DFT results

When Ti2Ta3Mo4 (I4/mmm, No. 139) is calculated with DFT-LDA, the volume is 15.7 Å^3/atom.
When Zn16Se15Br (Cm, No. 8) is calculated with GGA-PBEsol, the enthalpy of formation is -0.62 eV/atom.
When ThGa2(110) surface (I4_1/amd, No. 141) is calculated with r²SCAN, the WF is 3.80 eV.
We ran r2SCAN+rVV10 on the (010) surface of Ag3SeF2 (Immm) and found that its WF is 5.37 eV.
We ran r²SCAN on NiSc8Al7F48 (R-3) (remark: the magnetic order is undecided) and found that its maximum local magnetic moment is 2.22 Bohr magnetons, its μ_0M_s is 0.04 T and its energy of the lowest non-ferromagnetic order relative to the ferromagnetic state is 0.0 meV per magnetic atom.
When the (010) surface of CsHoCdTe3 (Cmcm) is calculated with r2SCAN+rVV10 (remark: 4f levels left out), the electron affinity Eea calculated with a semilocal XC functional is 0.99 eV and the ionisation potential from a semi-local functional is 2.82 eV.
We ran r²SCAN on an interstitial carbon atom in GeSi3 (P-4m2, No. 115) and found that its single-atom carbon binding energy in the host is -3.28 eV, its V(host + one C atom) − V(host) is 8.8 Å³ and its difference in total cell magnetic moment (with minus without one interstitial C atom) is 0.00 Bohr magnetons.
When Zr3AlC4 (Pm-3m) is calculated with r²SCAN, the magnetic moment is 0.00 μB/atom.
When BaAg2Te2 (Pnma, No. 62) is calculated with DD-RSH-CAM with spin-orbit coupling, the computed energy gap is 1.56 eV.
We ran HSE06, as a correction to r2SCAN+rVV10 on the (11-20) surface of MgSnO3 (R3c) (against: GaN) and found that its HSE06 ionization potential is 9.05 eV and its depth of the HSE06 conduction band minimum below the vacuum level is 4.84 eV.
When M'-holmium orthotantalate is calculated with HSE (remark: without spin-orbit coupling), the HSE06 minimum same-k energy spacing from the lowest conduction band to the next near the conduction band minimum (up to 5 eV) is 0.14 eV.
When Na2Pb(C2O4)2 (C2/c, No. 15) is calculated with HSE, the computed minimum direct band gap is 4.70 eV and the computed E_gap with SO coupling is 4.50 eV.
We ran r2SCAN+rVV10 on LiBaMg11 (C2/m, No. 12) and found that its density is 2.10 g/cm3, its energy above the lowest-energy combination of other phases is 19 meV per atom, its E_coh per atom is 1.88 eV/atom and its density of states at the Fermi level is 0.47 per eV per atom.
We ran r²SCAN on YZr5N4 (C2/m) and found that its enthalpy of formation is -1.54 eV/atom.
When Ho3P2Se (P-3m1, No. 164) is calculated with r²SCAN (remark: 4f moments left out), the magnetic moment is 0.00 μB/atom.
We ran DD-RSH-CAM, as a correction to r2SCAN on MgAl2SiN4(010) surface (Pmn2_1, No. 31) (remark: about 0.6 eV less on a face of like energy) and found that its ionisation potential of the most stable crystal face calculated with DD-RSH-CAM is 7.03 eV and its E_vac − E_CBM (DD-RSH-CAM) is 0.45 eV.
When Pd6Ag3Ge (P2_1/m, No. 11) is calculated with r²SCAN, the computed energy gap is 0.00 eV.
We ran r2SCAN+rVV10 on CsKGeS2 (C2/m) and found that its enthalpy of formation is -1.02 eV/atom.
When Pd12InBi3(112) surface (P4/mmm, No. 123) is calculated with r²SCAN, the surface formation energy is 1.12 J/m².
We ran r2SCANh on In31SbO48 (R3) and found that its enthalpy of formation is -1.80 eV/atom.
Experimentally, Fe2SiO4 (Pnma) has a formation enthalpy of -1477.7 kJ/mol, or -2.188 eV/atom (fayalite, 298 K). We ran HSE on Fe2SiO4 (Pnma) and found that its enthalpy of formation is -2.17 eV/atom.
When Ba3Ga3N5(100) surface (C2/c, No. 15) is calculated with r²SCAN, the surface formation energy is 0.62 J/m².
When Ba2NbO4 (I4/mmm, No. 139) is calculated with r²SCAN, the shear elastic modulus is 55 GPa and the Young's modulus E is 143 GPa.
We ran r²SCAN on TbTiGe (I4/mmm) and found that its bulk modulus K is 91 GPa.
In experiments on GaAl2N3 (alloy, P63mc), the band gap is 4.87 eV (film, optical transmittance and reflectance). We ran HSE on GaAl2N3 (Cmc21) and found that its computed minimum direct band gap is 4.78 eV.
When disilver dimolybdate (Ag2Mo2O7) (P-1, No. 2) is calculated with the study of doping limits (r2SCAN, against HSE06's band edges), the n-type Fermi-level pinning position below the conduction band edge is 1.14 eV.
We ran r²SCAN on Co6Ga5Ge (Cmmm) and found that its enthalpy of formation is -0.15 eV/atom.
We ran r²SCAN on Y2Ir2Ga(103) surface (Immm, No. 71) and found that its surface formation energy is 1.47 J/m².
We ran r²SCAN on Ra2ZrS4 (I4/mmm) and found that its shear elastic modulus is 30 GPa and its Young's modulus E is 77 GPa.
When Hf4ZrN5 (I4/m, No. 87) is calculated with the RPA on the rivals' mixture (on r2SCAN's orbitals), the energy above the mixture of competing phases (RPA) is 40 meV per atom.
When the neutral selenium vacancy in AgHg2GaSe4 (I-42m, No. 121) (selenium-rich environment) is calculated with r2SCAN+rVV10, the energy of formation is 1.73 eV.
When distrontium diborate (Sr2B2O5) (P2_1/c, No. 14) is calculated with G0W0 with spin-orbit coupling, the computed energy gap is 7.35 eV.